Simulation summary

8H-ZnS; DFT-r2SCAN; refractive indices for light polarised (across c) 2.327; refractive indices for light polarised (along c) 2.332 [measured: ZnS (wurtzite, P63mc): refractive index 2.36 (at 589 nm, in the basal plane), refractive index 2.35 (single crystal, at 671 nm, along c, artificial crystals, microscope)]
triclinic Sb2 Se5 Sn1 [P1]; DFT-r2SCAN; refractive indices for light polarised (at θ = 61° from z and φ = 116° from x) 2.347; refractive indices for light polarised (at θ = 86° from z and φ = −152° from x) 2.626; refractive indices for light polarised (at θ = 29° from z and φ = −55° from x) 2.899
orthorhombic barium aluminum oxide (BaAl₂O₄) [Ama2]; DFT-r2SCAN; refractive indices for light polarised (along a) 1.698; refractive indices for light polarised (along b) 1.699; refractive indices for light polarised (along c) 1.684 [measured: BaAl2O4 (P63): refractive index 1.683 (at 589 nm)]
trigonal ordered MoTe₁.₅Se₀.₅ [P3m1]; r2SCAN and r2SCAN+rVV10; refractive indices for light polarised (across c) 4.299; refractive indices for light polarised (along c) 2.884
orthorhombic Ba1 Ge1 Se2 [Pmc2₁]; r2SCAN and r2SCAN+rVV10; refractive indices for light polarised (along a) 3.265; refractive indices for light polarised (along b) 2.709; refractive indices for light polarised (along c) 2.659
orthorhombic ordered Ga₀.₅Al₀.₅PS₄ [P222]; r2SCAN and r2SCAN+rVV10; refractive indices for light polarised (along a) 1.986; refractive indices for light polarised (along b) 2.074; refractive indices for light polarised (along c) 1.915
BaBr2F8 [I-4]; DFT-r2SCAN; refractive indices for light polarised (across c) 1.624; refractive indices for light polarised (along c) 1.518
tetragonal magnesium indium gallium telluride (MgInGaTe₄) [I4̄]; DFT-r2SCAN; refractive indices for light polarised (across c) 2.775; refractive indices for light polarised (along c) 2.807
tetragonal I3 Na1 O8 [P4̄]; DFT-r2SCAN; refractive indices for light polarised (across c) 1.992; refractive indices for light polarised (along c) 1.820
triclinic ordered Ba₀.₇₅Sr₀.₂₅Si₂O₂N₂ [P1]; DFT-r2SCAN; refractive indices for light polarised (at θ = 6° from z and φ = 68° from x) 1.822; refractive indices for light polarised (at θ = 84° from z and φ = −94° from x) 1.859; refractive indices for light polarised (at θ = 88° from z and φ = 175° from x) 1.880
monoclinic As1 In3 Se2 Te1 [Cm]; r2SCAN and r2SCAN+rVV10; refractive indices for light polarised (at θ = 26° from z and φ = 180° from x) 2.862; refractive indices for light polarised (at θ = 64° from z and φ = 0° from x) 2.890; refractive indices for light polarised (along b) 2.942
Mg2SiSe4 [I-42m]; DFT-r2SCAN; refractive indices for light polarised (across c) 2.149; refractive indices for light polarised (along c) 2.152
tetragonal ordered CdSe₀.₅S₀.₅ [I4̄2d]; r2SCAN and r2SCAN+rVV10; refractive indices for light polarised (across c) 2.446; refractive indices for light polarised (along c) 2.451 [measured: CdSe0.5S0.5 (alloy, P63mc): refractive index 2.35 (film, transmission)]
orthorhombic magnesium tantalum nitride (Mg₂TaN₃) [Cmc2₁]; DFT-r2SCAN; refractive indices for light polarised (along a) 2.208; refractive indices for light polarised (along b) 2.170; refractive indices for light polarised (along c) 2.253
tetragonal As2 In1 O8 Y1 [I4̄m2]; DFT-r2SCAN; refractive indices for light polarised (across c) 1.837; refractive indices for light polarised (along c) 1.964
wurtz-stannite Cu₂CdSiSe₄; DFT-r2SCAN; refractive indices for light polarised (along a) 2.817; refractive indices for light polarised (along b) 2.852; refractive indices for light polarised (along c) 2.893
Zn3BeTe4 [I-42m]; r2SCAN and r2SCAN+rVV10; refractive indices for light polarised (across c) 2.764; refractive indices for light polarised (along c) 2.749
orthorhombic thallium strontium vanadium oxide (TlSrVO₄) [P2₁2₁2₁]; DFT-r2SCAN; refractive indices for light polarised (along a) 2.042; refractive indices for light polarised (along b) 2.081; refractive indices for light polarised (along c) 2.012
orthorhombic Cd1 Ga1 N1 O1 [Pca2₁]; DFT-r2SCAN; refractive indices for light polarised (along a) 2.402; refractive indices for light polarised (along b) 2.375; refractive indices for light polarised (along c) 2.388
LaYO2(O2) [Cm]; DFT-r2SCAN; refractive indices for light polarised (along b) 1.970; refractive indices for light polarised (at θ = 36° from z and φ = 0° from x) 1.978; refractive indices for light polarised (at θ = 54° from z and φ = 180° from x) 2.077
trigonal B2 Bi1 F1 O4 [P3₂]; DFT-r2SCAN; refractive indices for light polarised (across c) 1.893; refractive indices for light polarised (along c) 1.924
monoclinic H9 N1 O13 Y4 [P2₁]; DFT-r2SCAN; refractive indices for light polarised (at θ = 55° from z and φ = 180° from x) 1.676; refractive indices for light polarised (along b) 1.721; refractive indices for light polarised (at θ = 35° from z and φ = 0° from x) 1.730
Au2O3 [Fdd2]; DFT-r2SCAN; refractive indices for light polarised (along a) 3.098; refractive indices for light polarised (along b) 2.932; refractive indices for light polarised (along c) 2.378
orthorhombic P1 Sb1 Sr2 Zn1 [Cmc2₁]; DFT-r2SCAN; refractive indices for light polarised (along a) 3.141; refractive indices for light polarised (along b) 2.814; refractive indices for light polarised (along c) 2.876